[r²SCAN] SrNb(BO3)2 (P-1): calculated direct gap Eg^dir = 0.68 eV
[HSE] Nd2GeCl2 (P-3m1) (remark: 4f levels left out): calculated direct gap Eg^dir = 0.79 eV
[HSE] Ra3Gd2MoO9 (P-3m1): calculated direct gap Eg^dir = 3.16 eV, bandgap calculated with spin–orbit coupling (SOC) = 3.08 eV
[HSE] Pa2ICl8 (C2/m): calculated direct gap Eg^dir = 0.86 eV
[HSE] grumiplucite (Bi2HgS4) (C2/m): calculated direct gap Eg^dir = 1.70 eV, bandgap calculated with spin–orbit coupling (SOC) = 1.34 eV, calculated lowest direct bandgap including spin-orbit interaction = 1.34 eV [lab value: band gap 1.41 eV (powder, diffuse reflectance)]
[HSE] HoSeF (Pnma) (remark: 4f levels left out): calculated direct gap Eg^dir = 4.19 eV
[HSE] K9Fe2O7 (P213): calculated direct gap Eg^dir = 3.37 eV
[HSE] Li2(SH)(SeH) (Pmc21): calculated direct gap Eg^dir = 4.14 eV, bandgap calculated with spin–orbit coupling (SOC) = 4.12 eV
[HSE] RbFeZrSe3 (P21/m): calculated direct gap Eg^dir = 0.92 eV
[HSE] KLuSe2 (R-3m): calculated direct gap Eg^dir = 3.84 eV, bandgap calculated with spin–orbit coupling (SOC) = 2.60 eV, calculated lowest direct bandgap including spin-orbit interaction = 3.71 eV
[HSE] Fr2LiEuI6 (Fm-3m): calculated direct gap Eg^dir = 0.46 eV
[r2SCAN+rVV10] C17H14ClCuN5O2 (P-1): calculated direct gap Eg^dir = 1.05 eV